DFT results

At the SG4 level, La5ScRh2Zn4 (I4mm) (remark: doubtful: the cell and its end members may not have kept one structure) shows a mixing enthalpy with respect to P4/mmm Sc3RhZn2 and P4/mmm La3RhZn2 of 30.32 meV per atom.
At the hybrid DFT (HSE06) level, MnZnSn2O6 (R3) shows a density ρ of 6.421 g/cm3, a nearest-neighbor distance averaged over all atoms of 2.043 Å, a lattice parameter along the a axis of 5.328 Å, a length of lattice vector c of 14.32 Å and a mean distance between the manganese site and the 6 closest atoms of 2.223 Å.
At the DFT-PBEsol level, Ti2Co2Ag (Immm) shows a magnetic moment per atom of 0.11 Bohr magnetons per atom.
At the DFT-PBEsol level, trigonal Li2ZrF6 shows a volume of 11.1 Å^3/atom. As measured, it has a volume of 11.09 Å³/atom (diffraction).
According to LDA (VWN), CaGe2Zn2 (I4/mmm) has a DOS within ~0.2 eV of EF of 0.310 states/eV per atom.
At the DFT (r2SCAN) level, Ba2RhPd (R3m) (+2.25% uniaxial strain along [1-100], other dimensions held) shows a lowest zone-centre optic mode frequency (negative when imaginary) of 46.75 1/cm.
According to DFT-PBEsol, Zr2Al (I4/mcm) (+4.5% uniaxial strain along [100], other dimensions held) (remark: without LO-TO splitting) has a top zone-centre optical mode of 376 1/cm.
According to DFT (r2SCAN), YNiHgSi2 (I-4m2) has a calculated VBM–CBM gap of 0.00 eV.